Calculated properties

We ran hybrid DFT (HSE06) on ordered GaP0.5As0.5 (P-4m2) (at the lattice parameters of In2PAs) and found that its calculated electronic band gap is 0.0 eV. As measured, unstrained GaP0.5As0.5 (alloy, F-43m) has a band gap of 2.0 eV (300 K).

We ran DFT (r2SCAN) on Na4SnO4 (P-1) (-1.5% uniaxial strain along [001]) and found that its calculated electronic band gap is 2.7 eV.

We ran LAK on Cu3TeS3Cl (R3m) (-0.8% isotropic strain within the (10-10) plane) and found that its calculated electronic band gap is 1.1 eV.

When AlN (Fm-3m) (+2% uniaxial strain along [111], other dimensions held) is calculated with PBE+D3, the calculated electronic band gap is 4.3 eV. Measurements on AlN (phase not stated) find a band gap of 6.0 eV (gate dielectric).

We ran hybrid DFT (HSE06) on 3C-SiC (F-43m) and found that its calculated electronic band gap is 2.2 eV. Measurements on SiC (F-43m) find a band gap of 2.2 eV (β (cubic, diamond-type)).

When TiCoBi (F-43m) (on the lattice of ZrCoBi) is calculated with r²SCANh, the calculated electronic band gap is 1.3 eV.

We ran HSE06@PBE on Ga3AlP4 (Cm) and found that its calculated electronic band gap is 2.2 eV.

When ordered Sn0.5Si2.5Ge2C (Cm) (+0.8% uniaxial deformation along [100]) is calculated with GFN1-xTB (tight binding), the calculated electronic band gap is 0.0 eV.

When PbSi4CGe4 (R3m) (at 3 gigapascals) is calculated with vdW-DF2, the calculated electronic band gap is 0.0 eV.

When H4MgZnO4 (C2/m) (-0.75% uniaxial strain along [010]) is calculated with HSE06@PBE, the calculated electronic band gap is 5.0 eV.

We ran DFT-LDA on Mo2Co (Fm-3m) (at 10 gigapascals) and found that its calculated electronic band gap is 0.0 eV.

We ran PBE0 on In3PAs2 (C2) (C2 ordered phase, 50% dissimilar pairs) and found that its calculated electronic band gap is 1.3 eV. In the lab, In3PAs2 (alloy, F-43m) shows a band gap of 0.7 eV (0 K, transmission edge and photoluminescence).

When β-Ge3N4 (P63/m) is calculated with DFT (PBEsol), the calculated electronic band gap is 2.1 eV.

When β-Si3N4 (+1.6% strain along [0001], no Poisson relaxation) is calculated with HSE06@PBE, the calculated electronic band gap is 5.4 eV. In the lab, unstrained Si3N4 (amorphous) shows a band gap of 5.0 eV (approximate value).

We ran DFT-LDA on NaBaZrBiO6 (F-43m) (at the lattice parameters of NaBaZrNbO6) (remark: doubtful) and found that its calculated electronic band gap is 2.2 eV.

We ran GLLB-SC on BaZnAsF (P4/nmm) (-2.4% uniaxial strain along [100]) and found that its calculated electronic band gap is 0.5 eV.

We ran DFT (PBEsol) on WRuN2 (P3m1) and found that its calculated electronic band gap is 0.0 eV.

When ordered PbZr0.5Hf0.5O3 (P4/mmm) (at the lattice parameters of Pb2ZrTiO6) is calculated with DFT (PBE), the calculated electronic band gap is 2.4 eV.

We ran hybrid DFT (HSE06) on ScInGaN3 (P3m1) (-2.4% isotropic strain within the (10-10) plane) and found that its calculated electronic band gap is 3.0 eV.

We ran DFT (PBEsol) on Sr2TiZrO6 (Fm-3m) and found that its calculated electronic band gap is 2.4 eV.

We ran PBE+SOC on Ga3N2P (P3m1) and found that its calculated electronic band gap is 0.0 eV.

We ran PBE+D3(BJ) on Cs3SbAsBr9 (P3m1) and found that its calculated electronic band gap is 1.9 eV.

When LiCuAsCl (Pmmn) is calculated with PBE+D4, the calculated electronic band gap is 0.0 eV.

We ran rVV10 on tetragonal perovskite SrRuO3 (I4/mcm) (-3% isotropic strain within the (001) plane) and found that its calculated electronic band gap is 0.0 eV. Experimentally, unstrained SrRuO3 (phase not stated) has a band gap of 0 eV (metallic, no gap).